compound  space group  case  functional  remark  highest zone-center phonon frequency [cm-1]  measured
hexagonal MgY2Se4  P-6m2  -  GGA-PBE  without LO-TO splitting  292  -
trigonal ordered Ge0.875Si0.125  P3m1  -0.75% uniaxial deformation along [11-20]  GFN1-xTB (tight binding)  without LO-TO splitting  318  -
Co4GeSi3  R3  +1.5% uniaxial strain along [0001]  MACE-MPA-0 (machine-learned potential)  without LO-TO splitting  399  -
H2FeO2  -  sheet, +0.5% biaxial strain in its plane  LDA  without LO-TO splitting  3580  -
tetragonal HfO2  -  -0.8% isotropic strain within the (001) plane  GGA-PBEsol  without LO-TO splitting  691  unstrained HfO2 (P21/c): highest zone-centre phonon 773 cm⁻¹ (Raman scattering)
MgAl2HfO6  P4/mmm  -  MACE-MPA-0 (machine-learned potential)  without LO-TO splitting  841  -
ordered W0.5Mo0.5S2  -  atomically thin sheet, biaxially strained in plane by +1%  MACE-MPA-0+D3(BJ) (machine-learned potential)  without LO-TO splitting  444  -
trigonal TaWMo2S8  P3m1  -  GFN1-xTB (tight binding)  without LO-TO splitting  441  -
tetragonal ordered InP0.25As0.75  I-42m  -  PET-OMAD-S (machine-learned potential)  without LO-TO splitting  304  -
trigonal ordered CdSe0.5Te0.5  P3m1  under 8 GPa pressure  bond-order (force field)  without LO-TO splitting  259  -
wurtzite AlAs  P63mc  +0.75% uniaxial strain along [1-100]  GGA-PBE  without LO-TO splitting  349  unstrained AlAs (zinc blende, F-43m): highest zone-centre phonon 363 cm⁻¹ (Raman)
CuAu-ordered In0.5Ga0.5Sb  P-4m2  -  PBE+D3(BJ)  without LO-TO splitting  202  -
ordered In0.5Ga0.5S  -  atomically thin sheet  MACE-MPA-0 (machine-learned potential)  without LO-TO splitting  300  -
tetragonal Th2N2Se  I4/mmm  at the lattice parameters of Th2N2Te  GGA-PBEsol  without LO-TO splitting  535  -
orthorhombic Ni3Ag3Sn2  Pmm2  -  MACE-MPA-0 (machine-learned potential)  without LO-TO splitting  187  -
rhombohedral RuIrNiAl  R3m  -  SevenNet-l3i5 (machine-learned potential)  without LO-TO splitting  365  -
TiMo2N3  P63/mmc  -  GGA-PBE  without LO-TO splitting  595  -
Zn4S3Se  P3m1  at 3 GPa  GGA-PBEsol  without LO-TO splitting  351  -
cubic Pb2YNbO6  Fm-3m  -  GGA-PBEsol  without LO-TO splitting  837  -
CdH2O2  -  sheet  PBEsol+U  without LO-TO splitting  3771  -
SnSi3O8  Immm  -  GGA-PBE  without LO-TO splitting  886  -
NiSi2  Fm-3m  -2.4% uniaxial strain along [001], other dimensions held  LDA  without LO-TO splitting  368  -
tetragonal ordered PbHf0.5Zr0.5O3  P4/mmm  under 5 GPa pressure  GGA-PBE  without LO-TO splitting  770  -
orthorhombic HfTa2MoC4  Pmm2  -  PET-OMAD-S (machine-learned potential)  without LO-TO splitting  695  -